Formula & Space group & Method & Remark & Calculated band gap [eV] & experiment \\
\hline
Sc$_{2}$Mo$_{3}$O$_{12}$ & R-3c & DFT-HSE06 & - & 5.1 & - \\
Ti8C7 & P4332 & DFT-r2SCAN & - & 0.0 & - \\
ZnGe(BO$_{3}$)$_{2}$ & R-3 & DD-r2SCANH with spin-orbit coupling & - & 7.7 & - \\
ZnTiO$_{3}$ & C2/m & DFT-HSE06 & - & 3.4 & ZnTiO3 (R-3): band gap 3.1 eV \\
Na2PtCuSn2 & Cccm & DFT-r2SCAN & - & 0.0 & - \\
PbGaF$_{7}$ & P2$_{1}$/c & r2SCAN+rVV10 & - & 2.2 & - \\
Pr$_{3}$AsO$_{6}$ & Cmc2$_{1}$ & DFT-HSE06 & 4f levels left out & 4.2 & - \\
CuAlS2 & P-4m2 & DFT-HSE06 & - & 2.8 & CuAlS2 (I-42d): band gap 3.45 eV \\
Ba$_{23}$AgW$_{7}$TcO$_{48}$ & R3 & r2SCANh & - & 2.2 & - \\
Rb$_{4}$Nb$_{4}$Mo$_{3}$O$_{14}$ & P-6 & G0W0 with spin-orbit coupling & - & 2.0 & - \\
K$_{3}$Pt$_{10}$Si$_{5}$ & R32 & DFT-r2SCAN & - & 0.0 & - \\
Zn$_{3}$InAl$_{5}$Se$_{12}$ & C2 & r2SCAN+rVV10 & - & 2.3 & - \\
Ni$_{3}$Ga$_{2}$Sb & P6/mmm & DFT (LDA) & - & 0.0 & - \\
ordered Sn$_{0.5}$Ge$_{0.5}$ & F-43m & r2SCAN+rVV10 & - & 0.0 & - \\
Ba16TiOsW6O40 & Cm & DFT-HSE06 & - & 1.9 & - \\
Cu2ThTi2O7 & P42212 & DFT-HSE06 & - & 2.0 & - \\
BaGaThN$_{3}$ & C2/c & DFT-HSE06 & - & 3.1 & - \\
HgIn$_{4}$Ge$_{4}$Si$_{5}$As$_{6}$ & Cc & DFT-HSE06 & - & 0.9 & - \\
LiCu$_{4}$Mg$_{5}$(SO$_{4}$)$_{5}$F$_{5}$ & P-1 & DFT-HSE06 & - & 4.2 & - \\
Pa$_{2}$Sc$_{6}$C$_{7}$ & Fm-3m & DFT-HSE06 & - & 0.0 & - \\
MgNbAl$_{2}$ & P4/mmm & DFT-PBEsol & - & 0.0 & - \\
HgZn3Se4 & P-43m & DFT-HSE06 & - & 1.7 & - \\
Sb$_{2}$O$_{4}$(SO$_{4}$) & P-1 & DFT-HSE06 & - & 3.9 & - \\
AgCd$_{4}$Al(BF$_{4}$)$_{4}$F$_{10}$ & P-1 & DFT-HSE06 & - & 3.5 & - \\
OsTe$_{16}$S$_{7}$O$_{56}$ & Pm & r2SCAN+rVV10 & - & 1.2 & - \\
LiHf$_{4}$Zn$_{2}$Al$_{17}$ & Cmmm & DFT-r2SCAN & - & 0.0 & - \\
CrO(PO4) & P4/n & DFT-r2SCAN & - & 1.3 & - \\
Zn$_{3}$MoO$_{6}$ & P-42$_{1}$m & DFT-HSE06 & - & 3.2 & - \\
KPb$_{2}$BiSe$_{2}$S$_{2}$ & R-3m & HSE06 with spin-orbit coupling & - & 0.8 & - \\
NiGaSi & P4/mbm & DFT-r2SCAN & - & 0.0 & - \\
Sr$_{5}$Ta$_{4}$O$_{15}$ & P-3m1 & DFT-HSE06 & - & 4.5 & band gap 4.51 eV (powder, optical absorption) \\
HoGaPO & P6$_{3}$/mmc & DFT-HSE06 & 4f levels left out & 2.1 & - \\